Computed values

Q: What does r2SCAN give for RbNi2S3 in R-3m?
A: The net magnetization is 0.0 μB/atom.

Q: What does r2SCAN give for LaB2C2 in P4/mbm?
A: The formation energy from the elements is -0.5 eV/atom.

Task: estimate the PBE result for vacancy-ordered double perovskite rubidium hexachlorotitanate(IV).
Answer: ρ_calc 2.66 g/cm³, signed distance to the hull of all other phases (positive above) -59 meV per atom and E_coh 3.57 eV/atom
Measurements on it find a density of 2.92 g/cm³ (298 K).

Q: What does the filling of voids (the only filling that fitted) give for niobium(II) oxide in Pm-3m (element: Li)?
A: The lithium atoms accommodated per host formula unit is 0.33.

Q: What does r2SCAN give for CsAg3O4 in P4/mmm?
A: The ρ_calc is 5.40 g/cm³, the signed distance to the hull of all other phases (positive above) is 57 meV per atom, the E_coh is 2.98 eV/atom and the DOS(EF) is 0.17 per eV per atom.

Task: estimate the PBE result for sodium lutetium sulfide in R-3m (compare: mixture).
Answer: DFT-PBE atomic volume 22.04 Å^3/atom and GGA-PBE formation energy E_form -1.830 eV/atom
Experimentally, it has a volume of 21.49 Å³/atom (293 K, diffraction).

Task: estimate the r2SCAN+U result for SrBiCrTcO6 in R3.
Answer: ρ_calc 7.39 g/cm³ and signed distance to the hull of all other phases (positive above) 28 meV per atom

Task: estimate the r2SCAN result for BaAgPb in P-6m2.
Answer: modulus of rigidity 20 GPa and Young's modulus 50 GPa

Task: estimate the r2SCAN+rVV10 result for Ac3SbTe3 in R3c.
Answer: volume per atom 35 Å^3/atom

Q: What does r2SCAN+D4 give for N2H2S3Cl4 in C2?
A: The calculated energy band gap is 2.0 eV.

Task: estimate the r2SCAN result for Ba3Ni2F10 in Amm2.
Answer: formation energy from the elements -3.4 eV/atom

Task: estimate the r2SCAN result for CsCoFeO4 in I-4.
Answer: maximum on-site magnetic moment 3.20 Bohr magnetons, saturation magnetization 0.00 T and ferromagnetic stabilization energy relative to the lowest competing magnetic order -691 meV per magnetic atom

Q: What does RPBE give for PtBe2 in Fddd (compare: mixture)?
A: The RPBE band gap is 0.00 eV.

Q: What does r2SCAN give for Ba2AgTeO6 in I4/m?
A: The maximum on-site magnetic moment is 0.40 Bohr magnetons and the saturation magnetization is 0.00 T.

Task: estimate the PBE result for inverse Heusler Fe2RhSi.
Answer: volume per atom 12 Å^3/atom

Task: estimate the r2SCAN+rVV10 result for Cu2MnTe2 in R-3m.
Answer: ρ_calc 6.25 g/cm³ and E_coh 3.57 eV/atom